According to PBEsol, SrCaMn2O6 (Pmn21) has a volume of 10 Å³ per atom. According to PBE, AgF5 (P21/c) has a volume of 17 Å³ per atom. According to HSE06, Hg2SnF6 (R-3) has a volume of 19 Å³ per atom. According to r2SCAN+D4, Hg3AlCl4 (P-1) has a volume of 27 Å³ per atom. According to r2SCAN+U, Na2UF6 (P-3) has a volume of 13 Å³ per atom. In the lab, Na2UF6 (P3) shows a volume of 13.01 Å³/atom (diffraction). According to r2SCAN+rVV10, TaNSe (P3m1) has a volume of 18 Å³ per atom. According to r2SCAN+U, BiUO4 (R-3m) has a volume of 14 Å³ per atom. According to r2SCAN, Cu3PO4 (copper(I) phosphate) (R3c) has a volume of 11 Å³ per atom. At the r2SCAN level, MnSiF6 (manganese hexafluorosilicate) (R-3) shows a volume of 12 Å³ per atom. At the r2SCAN level, NaMnSe2 (P3m1) shows a volume of 25 Å³ per atom. At the r2SCAN level, Y2MgGe2 (Immm) shows a volume of 22 Å³ per atom. According to r2SCAN, CaVO3 (Imma) has a volume of 11 Å³ per atom.